ωB97X run on tetragonal CsAg2P (I4_1/amd) finished: calculated smallest direct gap = 5.453 eV
SCAN run on monoclinic Hf2TiSe3Te3 (Cm) (remark: doubtful: it includes the strain energy of another functional's geometry) finished: energy of formation = -1.12 eV per atom
r2SCAN meta-GGA run on trigonal Ga4P2AsSb (P3m1), +1.5% biaxial strain parallel to (0001) finished: calculated band gap = 0.00 eV
r2SCAN-L run on monoclinic tetradecafluoropentacene (P2_1/c) finished: calculated band gap = 0.62 eV [measured: C22F14 (P21/c): optical gap 1.78 eV (film, spectroscopic ellipsometry)]
DFT (PBEsol) run on tetragonal Ti3Mo4 (I4/mmm) finished: bulk modulus = 186 GPa
MS1 run on B2 MnPd, -3% biaxial strain parallel to (111) (remark: not the ground state) finished: density of states within about 0.2 eV of the Fermi level = 0.513 states/eV per atom, spin polarisation near the Fermi level = -42.18 %, largest spin moment on one atom = 4.091 μB, energy relative to the unstrained cell = 26.62 meV/atom, mean in-plane stress, positive in tension = -10.12 GPa [measured: unstrained MnPd (P4/mmm): ordered moment 4.4 μB (for Mn, neutron diffraction)]
DFT (PBEsol) run on BaGeBr6 (Fm-3m) finished: volume = 43.9 Å³ per atom
r2SCAN meta-GGA run on orthorhombic Ba2AuN (Cmcm) finished: density = 7.357 g/cm³, mean distance to the nearest neighbour = 2.856 Å, lattice constant a = 3.878 Å, lattice constant b = 20.00 Å, lattice constant c = 5.653 Å, shortest distance from Au to another atom = 3.300 Å